{"compound": "GeHfCSn", "space_group": "P3m1", "method": "DFT-PBEsol", "formation energy [eV/atom]": 0.2}
{"compound": "CaCo2SnO6", "space_group": "R32", "method": "DFT-PBEsol", "volume [Å³/atom]": 10}
{"compound": "Mn6PtNiN2", "space_group": "P4/mmm", "method": "DFT (LDA)", "volume [Å³/atom]": 10}
{"compound": "manganese(II) bromide", "space_group": "C2/m", "method": "rev-vdW-DF2", "largest spin moment on one atom [μB]": 4.369, "lab value": "MnBr2 (trigonal, P-3m1): ordered moment 5 μB (for Mn, 1.35 K)"}
{"compound": "WMoO6", "system": "sheet, +1.5% uniaxial strain along a shortest lattice vector", "method": "DFT-HSE06", "remark": "doubtful", "ionization potential [eV]": 9.2}
{"compound": "W2MoS3Se3", "system": "isolated sheet, strained +3% along both in-plane axes", "method": "GFN1-xTB (tight binding)", "hole mass (harmonic mean over directions) [m_e]": 1.182, "energy relative to the unstrained cell [meV/atom]": 19.59, "mean in-plane stress, positive in tension [N/m]": 3.216}
{"compound": "Zn3N2O8", "space_group": "P21/c", "method": "PBE0@PBE", "computed smallest direct gap [eV]": 6.351}
{"compound": "SiGe5", "space_group": "I-4m2", "system": "P = 1.5 GPa", "method": "DFT (LDA)", "computed smallest direct gap [eV]": 0.493}
{"compound": "GaAlO3", "space_group": "Cm", "system": "-2% biaxial strain in the (001) plane", "method": "DFT-PBE", "volume [Å³/atom]": 10}
{"compound": "CaLu2CrO6", "space_group": "R-3", "system": "on the lattice of CaLa2CrO6", "method": "LAK", "largest spin moment on one atom [μB]": 2.093}
{"compound": "SrIn2S4", "space_group": "Cccm", "system": "+1.5% shear strain between [010] and [100]", "method": "DFT-PBE", "mean distance to the nearest neighbour [Å]": 2.568, "shortest distance from S to its first shell of neighbours [Å]": 2.456, "longest distance from S to its first shell of neighbours [Å]": 2.577}
{"compound": "InGaSb2", "space_group": "P3m1", "method": "DFT-r2SCAN", "lowest optical phonon at the zone centre (negative if imaginary) [cm⁻¹]": 35.50}
{"compound": "Cu2GaAlS4", "space_group": "I-4", "system": "(001)-plane biaxial strain: +2.25%", "method": "DFT-PBE", "hole mass (harmonic mean over directions) [m_e]": 0.539, "energy relative to the unstrained cell [meV/atom]": 5.182, "mean in-plane stress, positive in tension [GPa]": 1.952}
{"compound": "In3AsSb2", "space_group": "I-4m2", "method": "DFT-r2SCAN", "volume [Å³/atom]": 33}
{"compound": "Nb3AsP2", "space_group": "Imm2", "system": "-2% uniaxial deformation along [100]", "method": "DFT-PBE", "energy relative to the unstrained cell [meV/atom]": 4.459, "uniaxial stress, positive in tension [GPa]": -4.159}
{"compound": "NbMnPb2Si2", "space_group": "C2/m", "method": "DFT-PBEsol", "volume [Å³/atom]": 19}
{"compound": "HfNb5N6", "space_group": "P-6m2", "system": "in the unit cell of HfZr5N6", "method": "LDA (VWN)", "density of states within about 0.4 eV of the Fermi level [states/eV per atom]": 0.356}
{"compound": "NiVS4", "space_group": "P-6m2", "method": "DFT (LDA)", "remark": "doubtful: it includes the strain energy of another functional's geometry", "formation energy [eV/atom]": -0.7}
{"compound": "Ta2Nb4C3", "space_group": "C2/m", "system": "C2/m order with 39% unlike pairs", "method": "SevenNet-0 (machine-learned potential)", "formation energy [eV/atom]": -0.6}
{"compound": "SrMn2As2", "space_group": "P-3m1", "method": "MACE-MPA-0 (machine-learned potential)", "volume [Å³/atom]": 22}
{"compound": "Ti3CrN", "space_group": "Pm-3m", "system": "P = 1.5 GPa", "method": "DFT-PBEsol", "remark": "doubtful", "largest spin moment on one atom [μB]": 1.651}
{"compound": "antimony pentoxide", "space_group": "P2_1/c", "method": "SCAN", "computed smallest direct gap [eV]": 0.887}
{"compound": "InGaAlN3", "space_group": "P3m1", "system": "(11-20)-plane biaxial strain: -1.5%", "method": "DFT-PBE", "remark": "without LO-TO splitting", "highest zone-center phonon [cm-1]": 645}
{"compound": "Li2Pd", "space_group": "P6/mmm", "method": "DFT-r2SCAN", "lowest optical phonon at the zone centre (negative if imaginary) [cm⁻¹]": -111.9}
{"compound": "Mg2TeS", "space_group": "P4/mmm", "method": "GW (G₀W₀@LDA)", "computed smallest direct gap [eV]": 2.259}
{"compound": "Pb2SSe", "space_group": "Pmmm", "method": "DFT-PBE", "volume [Å³/atom]": 29}
{"compound": "beta-gallium(II) sulfide", "space_group": "P6_3/mmc", "method": "DFT (LDA)", "computed smallest direct gap [eV]": 1.702, "lab value": "smallest direct gap 3.05 eV"}
{"compound": "lanthanum niobate", "space_group": "P-4m2", "method": "DFT-PBEsol", "hole mass (harmonic mean over directions) [m_e]": 6.789}
{"compound": "SiGe", "space_group": "Pmma", "system": "+1.2% uniaxial deformation along [001]", "method": "PET-MAD-S 1.6 (machine-learned potential)", "remark": "without LO-TO splitting", "highest zone-center phonon [cm-1]": 477, "lab value": "Si0.5Ge0.5 (diamond-type random alloy, Fd-3m): highest zone-centre phonon 490 cm⁻¹ (film, 300 K, Raman scattering)"}
{"compound": "H2SeO3", "space_group": "P1", "system": "P = 2 GPa", "method": "DFT (LDA)", "computed smallest direct gap [eV]": 4.546}
{"compound": "Ba2Bi2O2Se3", "space_group": "C2/m", "method": "DFT-PBEsol", "electron effective mass [m_e]": 0.33}
{"compound": "NbSeI2", "system": "isolated sheet", "method": "DFT-HSE06", "computed smallest direct gap [eV]": 1.420}